compound & space group & system & lab value & functional & remark & result \\
\hline
KF & Fm-3m & - & electronic permittivity = 1.85 & PBE0 & - & high-frequency dielectric constant 1.87 \\
orthorhombic perovskite PbSrO$_3$ & - & - & formation enthalpy = -1.968 eV/atom (powder, 298.15 K, isoperibol solution calorimetry in 6M HCl) & LDA & - & E$_f$ -2.0 eV per atom \\
Be$_4$Si$_2$O$_9$H$_2$ & Cmc2$_1$ & - & a = 8.713, b = 15.268, c = 4.568 Å (diffraction, on the paper's own axes) & MS2 & - & length of lattice vector a 8.691 Å; unit-cell edge length b 15.210 Å; unit cell dimension c 4.558 Å \\
hcp Re & P6$_3$/mmc & - & longitudinal speed of sound = 5.3 km/s, transverse speed of sound = 2.89 km/s (ultrasonic), Debye temperature = 430 K (low-temperature value) & GGA-PBEsol & - & longitudinal acoustic velocity (v$_L$) 5.51 km s⁻¹; transverse elastic wave velocity 2.98 km s⁻¹; T$_D$ 405 K \\
MoI$_2$ & Cmce & - & - & r²SCAN & - & calculated bandgap energy 1.9 eV \\
skutterudite Os$_4$CeP$_{12}$ & - & - & - & PBE0 & - & E$_f$ -0.8 eV per atom \\
Cd₂EuP₂ & P3̄m1 & - & band gap = 1.23 eV (4 K, infrared transmission edge) & BLYP & - & calculated bandgap energy 0.0 eV \\
Bi$_2$Cs$_3$Br$_9$ perovskite & - & - & volume = 38.79 Å³/atom (diffraction) & GGA-PBEsol & - & volume 38 Å3/atom \\
orthorhombic Cr$_3$C$_2$ & - & - & - & vdW-DF3-opt2 & - & spin magnetic moment of Cr 0.00 μB; spin magnetic moment of C 0.00 μB \\
rock-salt AgBr & Fm-3m & - & volume = 24.07 Å³/atom (diffraction) & SCAN & - & volume 24 Å3/atom \\
CdI2-type FeI$_2$ & - & - & cohesive energy = 2.47 eV per atom (heats of formation) & r2SCAN+rVV10 & - & cohesive energy 2.92 eV per atom \\
BiRbGeS$_4$ & P2$_1$/c & - & - & r²SCAN & - & E$_f$ -0.8 eV per atom \\
GdPt & Pnma & - & saturation moment per atom = 3.35 μB (polycrystal, 4.2 K, spontaneous magnetization) & LDA & in its own antiferromagnetic order & net magnetic moment μ 0.0 μ_B/atom \\
In$_3$CuK$_2$Se$_6$ & C2/c & - & volume = 28.88 Å³/atom (293 K, diffraction) & revPBE+D3 & it relaxed far from the starting structure & volume 28 Å3/atom \\
perovskite ScGdO$_3$ & - & - & static permittivity = 23.8 (capacitance at room temperature) & revPBE & - & static ε$_r$ 34 \\
BaIrO3 & Pm-3m & - & - & PBE+D3 & - & E$_f$ -1.5 eV per atom \\
defect chalcopyrite Ga$_2$CdS$_4$ & - & structure from r2SCAN relaxation & band gap = 3.58 eV (300 K) & an optimally tuned hybrid with spin-orbit coupling & - & calculated bandgap energy 3.8 eV \\
Ba$_2$B$_{10}$O$_{17}$ & P$\bar{1}$ & - & - & vdW-DF3-opt2 & - & E$_f$ -2.7 eV per atom \\
orthorhombic MnEuO$_3$ & - & - & - & BEEF-vdW & - & spin magnetic moment of Eu 6.36 μB; spin magnetic moment of Mn 2.89 μB \\
Fe$_2$As & P4/nmm & - & a = 3.627, c = 5.973 Å (Cu2Sb type) & GGA-PBEsol & - & length of lattice vector a 3.555 Å; unit cell dimension c 5.780 Å \\
SrN$_6$ & Fddd & - & formation enthalpy = 1.7 kcal/mol, or 0.0105 eV/atom & HSE & - & E$_f$ -0.1 eV per atom \\
orthorhombic PdGe & - & - & a = 5.8, b = 3.5 Å (powder, X-ray diffraction, on the paper's own axes) & r²SCAN & - & length of lattice vector a 5.764 Å; unit-cell edge length b 3.572 Å; unit cell dimension c 6.270 Å \\
Zn$_2$Te$_3$O$_8$ & C2/c & - & - & GGA-PBEsol & of the electrons alone, at long wavelengths & refr. index 2.13; birefringence magnitude 0.279 \\
2H-MoSe$_2$ & - & - & C11 = 191 GPa (single crystal, micro-Brillouin light scattering), C12 = 49 GPa (single crystal, micro-Brillouin light scattering) & r2SCAN+rVV10 & - & shear modulus (isotropic average) 34.8 GPa; tensile modulus (isotropic) 84.7 GPa; effective isotropic Poisson ratio 0.218; elastic stiffness coefficient c$_{11}$ 185 GPa; elastic stiffness coefficient c$_{12}$ 46.0 GPa; elastic stiffness coefficient c$_{13}$ 11.4 GPa \\